Computed values

PBEsol run on monoclinic Sn4In4Cd (space group Cm, #8) (remark: doubtful: the cell and its end members may not have kept one structure) finished: mixing enthalpy with respect to I4/mmm CdIn8 and I4/mmm CdSn8 = 1.283 meV per atom
r²SCAN+SOC run on hexagonal Cu3Co2Ti3 (space group P-62m, #189), Pd substituting for Cu, 1 out of 9 finished: average DOS within approximately ±0.4 eV of the Fermi level = 0.617 states/eV per atom
HSE06 run on monoclinic Zn2NiScY2 (space group P2/m, #10) finished: calculated band gap = 0.00 eV
r²SCAN+D3(BJ) run on orthorhombic GaIn2P2Sb (space group Imm2, #44), (010) facet, 18.8 Å thick film finished: surface energy = 0.86 J m-2
r2SCAN run on orthorhombic CuCoCa2O4 (space group Cmmm, #65) (remark: doubtful) finished: magnetic moment = 0.25 μ_B/atom
RS-DDH run on hexagonal Mg3N2 (magnesium nitride) (space group P63/mmc, #194), C substituting for N (5-fold site), 1 out of 28 (remark: doubtful) finished: calculated max. energy gap near E_F = 1.468 eV, calculated E_gap (HOMO-LUMO) = 1.468 eV [observed: undoped Mg3N2 (Ia-3): band gap = 2.8 eV]
mBEEF run on tetragonal ZrYSb (space group I4/mmm, #139), neutral Zr vacancy, 30-atom cell, chemical potentials of the pure elements (remark: doubtful: it includes the strain energy of another functional's geometry) finished: formation energy = 1.51 eV
LDA run on tetragonal Al7ZnBa2 (space group P-4m2, #115), Y substituting for Ba, 1 out of 8 (remark: doubtful: it includes the strain energy of another functional's geometry) finished: substitution energy E_sub = 0.05 eV
BEEF-vdW run on orthorhombic Al8RhRu3 (space group Immm, #71) finished: volume = 14.1 Å3/atom
r²SCAN+rVV10 run on rhombohedral Te2As2S (space group R-3m, #166), nanosheet, layer number N = 1 finished: directional harmonic mean hole mass ⟨1/m_h*⟩⁻¹ = 0.359 m₀
PBEsol+DMFT run on tetragonal PtFe2Mn (space group I4/mmm, #139) (remark: not the ground state) finished: largest screened d-shell local moment in the paramagnetic phase = 3.278 Bohr magnetons, largest instantaneous d-electron local moment = 3.509 Bohr magnetons
rVV10 run on BiRhBr6 (space group C2), sheet, 2 layers finished: electron affinity χ = 5.12 eV
r2SCAN run on hexagonal RhRu5 (space group P-6m2, #187) finished: average DOS within approximately ±0.4 eV of the Fermi level = 0.861 states/eV per atom
r2SCAN run on tetragonal PtBaGe3 (space group I4mm, #107), (100) facet, 6.8 Å thick film (remark: doubtful) finished: average DOS within approximately ±0.2 eV of the Fermi level = 0.425 states/eV per atom
vdW-DF run on rhombohedral IrZnF6 (space group R-3, #148), neutral Cu at an interstitial site, 32-atom cell, chemical potentials of the pure elements (remark: doubtful: it includes the strain energy of another functional's geometry) finished: formation energy = 0.56 eV
HSE06 run on SbS (space group P-3m1), neutral S-on-Sb antisite (site 3 of 3), 36-atom cell (remark: doubtful) finished: total magnetic moment per cell = 0.008 Bohr magnetons, maximum spin magnetic moment on a single atom = 0.001 Bohr magnetons
PBEsol run on monoclinic MoAs2 (molybdenum diarsenide) (space group C2/m, #12), Se substituting for Mo, 1 out of 12 finished: average DOS within approximately ±0.4 eV of the Fermi level = 0.423 states/eV per atom
AM05 run on La3Ni (space group Pnma), (100) surface, 7.0 Å film (remark: doubtful: it includes the strain energy of another functional's geometry) finished: surface energy = 1.12 J m-2
r2SCAN run on cubic SnAu4Sr (space group F-43m, #216), La substituting for Sr, 1 out of 4 (remark: doubtful) finished: substitution energy E_sub = -0.56 eV
PBEsol run on rhombohedral AuPdPt2Mg4 (space group R-3m, #166) finished: volume = 15.9 Å3/atom
r²SCAN+SOC run on φ-In2Ag (space group I4/mcm, #140), (100) facet, 13.6 Å thick film finished: average DOS within approximately ±0.2 eV of the Fermi level = 0.423 states/eV per atom
PBEsol run on WFePd6 (space group P4/mmm), neutral W vacancy, 32-atom cell finished: average DOS within approximately ±0.4 eV of the Fermi level = 0.834 states/eV per atom, spin polarisation near the Fermi level = -40.68 %, total magnetic moment per cell = 18.35 Bohr magnetons, maximum spin magnetic moment on a single atom = 3.443 Bohr magnetons
N12-SX run on monoclinic ordered MoS1.5Te0.5 (space group P2/m, #10), nanosheet, 2 ML finished: calculated band gap = 1.42 eV
GFN1-xTB (tight binding) run on Pb8S2Te5Se (space group P2/m) finished: volume = 27.6 Å3/atom
HSE06 run on rhombohedral Mo4NbTa2Ti (space group R-3m, #166), (11-20) facet, 11.3 Å thick film (remark: doubtful: it includes the strain energy of another functional's geometry) finished: surface energy = 2.74 J m-2
WC run on ZrCu2Zn (space group Fm-3m), (110) surface, 10.8 Å film (remark: doubtful: it includes the strain energy of another functional's geometry) finished: surface energy = 2.18 J m-2
HSE06 run on hexagonal WTe2 (tungsten telluride) (space group P-6m2, #187) (remark: doubtful) finished: directional harmonic mean hole mass ⟨1/m_h*⟩⁻¹ = 0.531 m₀
MACE-MPA-0 (machine-learned potential) run on tetragonal CuAcOSe (space group P4/nmm, #129) finished: volume = 19.8 Å3/atom
HSE06 run on monoclinic FeSeS (space group P21/c, #14), (010) facet, 5.5 Å thick film (remark: doubtful: the k-points may have missed a band edge, or a crossing of bands) finished: calculated band gap = 1.80 eV
r2SCAN run on orthorhombic Ca2CuO3 (dicalcium cuprate) (space group Immm, #71), Cl substituting for O (next to 2 Cu), 1 out of 15 finished: average DOS within approximately ±0.4 eV of the Fermi level = 0.154 states/eV per atom
WC run on YAgW2O8 (space group C2/m), neutral W vacancy (6-fold site), 24-atom cell finished: total magnetic moment per cell = 2 Bohr magnetons, maximum spin magnetic moment on a single atom = 0.522 Bohr magnetons
PET-MAD-S 1.6 (machine-learned potential) run on HfRhPtZn (space group I-4m2), neutral Pt vacancy, 32-atom cell, from the pure elements finished: formation energy = 3.13 eV